Calculated properties

hexagonal Al5C3N in P6_3mc, #186, -1% biaxial strain in the (0001) plane
functional: r2SCAN
average volume per atom: 11.1 Å³ per atom
lab value: unstrained Al5C3N (P63mc): volume = 11.22 Å³/atom (diffraction)

cubic ZrNiCuAl in F-43m, #216, +1.5% biaxial strain in the (001) plane
functional: MS-PBEl
density of states within about 0.2 eV of the Fermi energy: 0.452 states/eV per atom
Fermi-surface average of vF: 3.810 10⁵ m/s
total energy per atom referenced to zero strain: 3.110 meV/atom
mean in-plane stress (negative in compression): 2.617 GPa

tetragonal Ba2ZnO2ClBr in I4mm, #107
functional: r²SCAN+D3(BJ)-ATM
heat of formation: -2.53 eV per atom

rhombohedral Ba2CuZn in R3m, #160
functional: PET-OMat-S (machine-learned potential)
average volume per atom: 38.5 Å³ per atom